{"formula": "InSiTeS₂", "case": "2D slab", "xc": "HSE06", "electron affinity χ [eV]": 4.07}
{"formula": "A15 Mo₃Pt", "xc": "PBEsol+DMFT", "highest long-lived on-site d-electron moment in the paramagnetic (PM) phase [μB]": 0.138, "largest instantaneous d-shell moment m_inst [μB]": 1.780}
{"formula": "CrMo₂CN₂", "sg": "P6̄m2, #187", "case": "S substitutional on N (S_N), 1 of 8 replaced", "xc": "optB88-vdW", "remark": "doubtful: it includes the strain energy of another functional's geometry", "ΔE_sub [eV]": 1.24}
{"formula": "elpasolite Rb2NaAlF6", "sg": "Fm-3m", "case": "Pb substituting for Al, 1 in 4", "xc": "BLYP", "net spin magnetic moment per cell [μB]": 1, "largest local spin magnetic moment μ_spin [μB]": 0.320}
{"formula": "NaTi₂O₄", "sg": "Fd3̄m, #227", "case": "neutral Na-site vacancy (V_Na), 28-atom simulation cell", "xc": "r2SCAN", "electronic density of states near the Fermi level (within about 0.4 eV) [states/eV per atom]": 0.315}
{"formula": "AuZn", "sg": "P2₁3, #198", "xc": "PBEsol", "mean atomic volume [Å³/atom]": 15.6, "measured": "AuZn (Pm-3m): volume = 15.48 Å³/atom (diffraction)"}
{"formula": "RhCo₃Ni₂Al₆", "sg": "C2/m, #12", "case": "(001) slab, film 6.1 angstroms in thickness", "xc": "HSE06", "net spin moment [μB/atom]": 0.32}
{"formula": "Al₅Se₈", "sg": "F4̄3m, #216", "case": "(001) slab, film 10.4 angstroms in thickness", "xc": "TM", "work function Φ [eV]": 5.67}
{"formula": "BaPdAs", "sg": "P-6m2", "case": "(11-20) surface, 4.3 Å film", "xc": "PBEsol", "remark": "doubtful", "electronic density of states near the Fermi level (within about 0.2 eV) [states/eV per atom]": 1.050}
{"formula": "Y₄InSe₃", "sg": "I4/mmm, #139", "case": "(100) slab, film 14.5 angstroms in thickness", "xc": "LDA", "remark": "doubtful: it includes the strain energy of another functional's geometry", "surface energy [J/m²]": 0.80}
{"formula": "CsLa₂CuSe₄", "sg": "Cmcm, #63", "case": "neutral La-site vacancy (V_La), 32-atom simulation cell", "xc": "r2SCAN", "net spin magnetic moment per cell [μB]": 3, "largest local spin magnetic moment μ_spin [μB]": 0.286}
{"formula": "YGeS", "sg": "P4/nmm, #129", "case": "(101) slab, film 13.7 angstroms in thickness", "xc": "r2SCAN", "work function Φ [eV]": 4.24}
{"formula": "BaVSn₂F₈", "sg": "P1̄, #2", "xc": "r2SCAN", "formation energy per atom [eV/atom]": -2.97}
{"formula": "ordered KLi₂As₀.₅Sb₀.₅", "sg": "Pmm2, #25", "case": "Ba substitutional on K (Ba_K) (site 2 of 2), 1 of 8 replaced", "xc": "PBEsol", "remark": "doubtful: the moment doesn't fit the electron count, so bands are partly filled on this k-mesh", "net spin magnetic moment per cell [μB]": 0.602, "largest local spin magnetic moment μ_spin [μB]": 0.073}
{"formula": "TiMoC", "sg": "I4₁md, #109", "case": "(110) slab, film 7.5 angstroms in thickness", "xc": "BEEF-vdW", "work function Φ [eV]": 3.81}
{"formula": "Sr3InO", "sg": "P63/mmc", "xc": "PBEsol", "frequency of the lowest Γ-point optical mode (negative values denote imaginary frequencies) [1/cm]": 21.56}
{"formula": "Nb₄Mo₃Cr", "sg": "P4/mmm, #123", "case": "(110) slab, film 9.0 angstroms in thickness", "xc": "HSE06", "work function Φ [eV]": 4.48}
{"formula": "Co₈PdS₈", "sg": "I4/mmm, #139", "case": "Ni substitutional on Co (Ni_Co), 1 of 16 replaced", "xc": "MACE-MPA-0 (machine-learned potential)", "ΔE_sub [eV]": 0.22}
{"formula": "PbSnSe₂", "sg": "R3̄m, #166", "case": "(112̄0) slab, film 8.5 angstroms in thickness", "xc": "LDA", "VBM depth below vacuum [eV]": 4.62}
{"formula": "Sr₄SbBr₅", "sg": "C2/m, #12", "case": "neutral antisite Sb on the Br sublattice (Sb_Br) (site 2 of 3), 30-atom simulation cell", "xc": "HSE06", "theoretical largest spacing between adjacent energy levels near the Fermi level [eV]": 1.554, "theoretical ε(lowest unoccupied) − ε(highest occupied) [eV]": 1.554}
{"formula": "KIrF6", "case": "(11-20) film, about 8 Å thick (on the ordered crystal's own axes), with Cl for the outermost F", "xc": "HISS", "largest local spin magnetic moment μ_spin [μB]": 1.106}
{"formula": "CoNi₂Se₄", "sg": "C2/m, #12", "case": "(010) slab, film 5.4 angstroms in thickness", "xc": "MACE-MPA-0 (machine-learned potential)", "surface energy [J/m²]": 0.50}
{"formula": "Hf2ZnC", "case": "(10-10) film, about 8 Å thick (on the ordered crystal's own axes), with Sn for the outermost Zn", "xc": "r2SCAN", "work function Φ [eV]": 4.02}
{"formula": "In3Bi3S8", "sg": "R-3m", "case": "Zn substituting for In (6-fold site), 1 in 6", "xc": "r2SCAN", "lattice parameter along the a axis [angstrom]": 8.057, "lattice constant c [angstrom]": 19.59, "⟨dNN⟩ (dopant site, 6-fold coordination) [angstrom]": 2.612, "volume change per atom [%]": -2.298}